HfTi2N3 [P-3m1] by vdW-DF-cx => electronic DOS in a window of about ±0.4 eV centered on the Fermi energy 0.364 states/eV per atom
antifluorite Li2S [Fm-3m], (110) surface, 6.1 Å film by PBE => calculated band gap 3.18 eV
2H-AlN, ε_biaxial = -0.5%, strain plane (0001) by HSE06 => calculated maximum gap around the Fermi energy 5.663 eV, calculated E_LUMO − E_HOMO 5.663 eV; vs measured: unstrained AlN (2H, P63mc): band gap = 6.2 eV (direct)
SrFe2As2 [I4/mmm, #139] by PBE (remark: doubtful) => lattice parameter a 3.968 Å, c lattice constant 11.61 Å, crystallographic density Dx 6.341 g/cm3, average nearest-neighbour interatomic distance 2.510 Å, minimum atomic pair distance r_min 2.315 Å; vs measured: a = 3.926, c = 12.375 Å (tetragonal ThCr2Si2 type, powder X-ray diffraction), density = 6.098 g/cm³ (ThCr2Si2 type, single crystal, 250 K, single-crystal x-ray diffraction)
RuRhGa2 [Fm-3m, #225] by PBE (remark: doubtful: it includes the strain energy of another functional's geometry) => E_f -0.47 eV per atom
HfSeTe [P3m1, #156], 2D form, thickness 1 layer by PET-MAD-S 1.6 (machine-learned potential) (remark: doubtful: it includes the strain energy of another functional's geometry) => E_f -1.24 eV per atom
(100)-oriented Sr2ZrTiO6 surface [I4/m, #87], film thickness 11.1 Å by LDA => average nearest-neighbour interatomic distance 2.026 Å, film thickness measured between the outermost atomic centers 10.27 Å, minimum atomic pair distance r_min 1.751 Å
TiNbSi2 [Cmmm], (010) surface, 9.0 Å film by PET-OMAD-S (machine-learned potential) => surface energy per unit area 1.22 J/m^2
MgZrInC [P-6m2, #187], B_C center, substituted fraction x = 1/8 by r2SCAN+rVV10 => electronic DOS in a window of about ±0.4 eV centered on the Fermi energy 0.298 states/eV per atom
Sn3Ge5 [R3, #146], Al_Ge center (next to 4 Ge), substituted fraction x = 1/20 by PBE => electronic DOS in a window of about ±0.4 eV centered on the Fermi energy 0.363 states/eV per atom
B-type Sc2O3 [C2/m, #12], O_i[0] center, 30-atom cell, O-rich growth conditions by r2SCAN (remark: doubtful: it includes the strain energy of another functional's geometry) => formation enthalpy 1.32 eV
Ca2AgSi, (010) slab, thickness ≈ 8 Å, indices referred to the ordered cell by PBE => lattice parameter a 4.581 Å, cell length b 11.37 Å, average nearest-neighbour interatomic distance 2.808 Å, vertical distance between the top and bottom atoms 6.188 Å
ZnGeN2 [R3m, #160] by PBE => cell volume per atom 12.0 Å^3/atom; vs measured: ZnGeN2 (Pna21): volume = 11.40 Å³/atom (diffraction)
(111)-oriented B32 LiCd surface, film thickness 11.5 Å by BLYP => workfunction 3.54 eV
SnGeSi4 [Cm], (010) surface, 4.0 Å film, hydrogen-capped by HSE06 => ionization energy 5.48 eV
γ-InSe [R3m], sheet, 2 layers by PBE+D3(BJ) => calculated band gap 1.04 eV; vs measured: InSe (rhombohedral gamma, R3m): band gap = 1.34 eV (few layers, 12 nm, photoluminescence)